| formula | space group | system | theory | remark | result | measured |
|---|---|---|---|---|---|---|
| Ru<sub>5</sub>Ta<sub>3</sub>B<sub>2</sub> | P4/mbm | - | PBEsol | - | G 168 GPa; Young's modulus 428 GPa | - |
| Ga<sub>8</sub>Ag<sub>16</sub>B<sub>8</sub>OS<sub>31</sub> | P1 | - | r2SCANh | - | average volume per atom 18.5 Å³ per atom | - |
| RhTa<sub>2</sub>H<sub>2</sub> | I4/mmm | - | r2SCAN | - | computed E<sub>gap</sub> 0.00 eV | - |
| Pt<sub>3</sub>Pd<sub>2</sub>Ca | P6/mmm | - | r2SCAN | - | B<sub>0</sub> 166 GPa | - |
| Mg24Ni7VO32 | Pm-3m | - | r2SCAN+U | - | heat of formation -2.63 eV per atom | - |
| WCdN<sub>2</sub> | P6<sub>3</sub>/mmc | - | r2SCAN+rVV10 | - | average volume per atom 12.5 Å³ per atom | - |
| In<sub>6</sub>Bi<sub>17</sub>LuO<sub>36</sub> | P1 | - | r2SCANh | - | computed E<sub>gap</sub> 3.31 eV | - |
| defect chalcopyrite cadmium aluminum selenide | I-4 | neutral Al vacancy, Al-rich regime | r2SCAN | - | defect formation energy 4.64 eV | - |
| Ag2Al2Te3Se | C2 | - | r2SCAN+rVV10 | - | crystallographic density D<sub>x</sub> 5.30 g/cm³; energy above the lowest-energy combination of other phases 15 meV per atom; E<sub>coh</sub> per atom 3.47 eV per atom | - |
| V2InN | P63/mmc | - | r2SCAN | - | average volume per atom 13.6 Å³ per atom | - |
| zinc telluride | F-43m | As substitutional on Te | the study of a defect (r2SCAN, against HSE06's band edges) | - | ΔE<sub>f</sub> of the defect at midgap under optimal growth conditions for its formation -0.05 eV | - |
| HgNa<sub>2</sub>O<sub>2</sub> | I4/mmm | (1 1 0) surface plane | r2SCAN | - | γ<sub>surf</sub> 0.32 J m-2 | - |
| LaCsTe<sub>2</sub> | R-3m | - | r2SCAN+rVV10 | - | heat of formation -1.76 eV per atom | - |
| ZnCu<sub>2</sub>SiTeSe<sub>3</sub> | Cm | - | r2SCAN+rVV10 | - | crystallographic density D<sub>x</sub> 5.49 g/cm³; energy above the lowest-energy combination of other phases 28 meV per atom; E<sub>coh</sub> per atom 3.56 eV per atom | - |
| Mg<sub>2</sub>P<sub>2</sub>Se<sub>6</sub> | R-3 | - | vdW-DF-cx | - | magnetic moment 0.00 μ_B/atom | - |
| Bi<sub>13</sub>O<sub>20</sub> | I23 | - | r2SCAN+rVV10 | - | heat of formation -1.31 eV per atom | - |
| Ni<sub>16</sub>Nb<sub>6</sub>Si<sub>7</sub> | Fm-3m | - | r2SCAN | - | magnetic moment 0.00 μ_B/atom | - |
| bcc vanadium metal | - | (2 1 1) surface plane | r2SCAN | - | electron work function 3.94 eV | V (Im-3m): work function = 4.3 eV |
| CaB<sub>2</sub>C<sub>6</sub> | Cmcm | - | r2SCAN | - | heat of formation -0.20 eV per atom | - |
| Zn<sub>3</sub>AuTh<sub>2</sub> | Fmmm | - | r2SCAN | - | crystallographic density D<sub>x</sub> 10.93 g/cm³; energy above the lowest-energy combination of other phases 10 meV per atom; E<sub>coh</sub> per atom 3.72 eV per atom; electronic density of states at the Fermi level N(E<sub>F</sub>) 0.82 per eV per atom | - |
| CrNi<sub>2</sub>Se<sub>4</sub> | C2/m | - | r2SCAN | - | crystallographic density D<sub>x</sub> 6.39 g/cm³; energy above the lowest-energy combination of other phases 56 meV per atom; E<sub>coh</sub> per atom 3.75 eV per atom; electronic density of states at the Fermi level N(E<sub>F</sub>) 0.39 per eV per atom | - |
| Ga<sub>2</sub>SrTe<sub>2</sub>Se<sub>2</sub> | Cccm | (0 1 1) surface plane | the study of adsorption in HSE06 (starting from r2SCAN+rVV10's structures) | - | hybrid-DFT (HSE06) adsorption energy for *O 1.23 eV; hybrid-DFT (HSE06) adsorption energy for *S 0.28 eV; HSE06 adsorption energy difference ΔE_O* − ΔE_S* 0.95 eV | - |
| W2C | P-31m | dilute Mo solute | r2SCAN | - | solution energy of Mo -0.23 eV; dissolution energy of molybdenum at saturation -0.21 eV; lattice volume change per dissolved molybdenum atom 0.1 Å³ | - |
| Mn<sub>2</sub>NdBaO<sub>5</sub> | P4/mmm | - | r2SCAN | - | average volume per atom 13.3 Å³ per atom | - |
| HgSr<sub>35</sub>Ba<sub>18</sub>O<sub>54</sub> | P1 | - | HSE06 | - | computed E<sub>gap</sub> 3.32 eV | - |
| BiSb3S6 | P21/m | (001) surface | the study of adsorption in HSE06 (starting from r2SCAN+rVV10's structures) | - | energy of adsorption of CO from the Heyd–Scuseria–Ernzerhof (HSE06) functional -0.07 eV | - |
| AlIn<sub>2</sub>N<sub>3</sub> | Cmc2<sub>1</sub> | - | derived from HSE06, and from the study of doping limits (r2SCAN, against HSE06's band edges) | - | Fermi energy range ΔE<sub>F</sub> between the two doping limits 3.66 eV | - |
| Na<sub>8</sub>Tl<sub>7</sub>Ni<sub>8</sub>BF<sub>48</sub> | P1 | (1 -1 1) surface plane | r2SCAN | may be polar | γ<sub>surf</sub> 0.38 J m-2 | - |
| Zn2PN3 | Cmc21 | Ga on Zn's site | r2SCAN, against HSE06's band edges | - | donor CTL below the CB minimum 0.12 eV; acceptor level above the VBM 4.13 eV; depth of the deepest CTL from the closest band edge 0.12 eV | - |
| MnRuSb6 | C2/m | - | r2SCAN | - | crystallographic density D<sub>x</sub> 7.06 g/cm³; energy above the lowest-energy combination of other phases 3 meV per atom; E<sub>coh</sub> per atom 3.26 eV per atom; electronic density of states at the Fermi level N(E<sub>F</sub>) 0.03 per eV per atom | - |
| InI2Br | P1 | (1-10) surface | r2SCAN+rVV10 | - | γ<sub>surf</sub> 0.21 J m-2 | - |
| ZnCd<sub>3</sub>S<sub>4</sub> | P-43m | - | r2SCAN+rVV10, without spin-orbit coupling, over all directions | - | average electron effective mass 0.17 m0 | - |